KClO₃ [P6₃mc, #186]; DFT (PBE); mean atomic volume: 23.6 Å^3/atom; vs measured: KClO3 (P21/m): volume 17.05 Å³/atom (diffraction)
Cs₂AgNbSe₄ [Fddd, #70]; r2SCAN+rVV10; ρ: 4.71 g/cc; formation energy ΔE_cp relative to the most competing phases: -24 meV per atom; cohesive energy (E_coh): 3.91 eV/atom
CaPbCl₄ [I4₁/amd, #141]; r2SCAN+rVV10; mean atomic volume: 26.4 Å^3/atom
Ti₂ReB₂ [P4/mbm, #127]; DFT (PBE); net magnetic moment μ: 0.00 μB per atom
Eu2SiS4 [P21]; r2SCAN+rVV10; mean atomic volume: 23.2 Å^3/atom; vs measured: Eu2SiS4 (P21/m): volume 23.93 Å³/atom (100 K, diffraction)
CsNaHgTe₂ [I4̄m2, #119]; r2SCAN meta-GGA; net magnetic moment μ: 0.00 μB per atom
KLaMgMoO₆ [P2₁/m, #11]; r2SCAN meta-GGA; mean atomic volume: 12.4 Å^3/atom
La2CoMnO6 [R-3]; r2SCAN+U; theoretical bandgap energy: 1.59 eV
CeOF₂ [Pnma, #62]; r2SCAN meta-GGA; B_0: 62 GPa
NbIrSi [Pnma, #62]; r2SCAN meta-GGA; formation energy: -0.93 eV/atom
rock-salt ScBi; r2SCAN+rVV10; theoretical bandgap energy: 0.00 eV
Lu₃O₄F [R3̄m, #166]; HSE06 hybrid DFT; formation energy: -3.64 eV/atom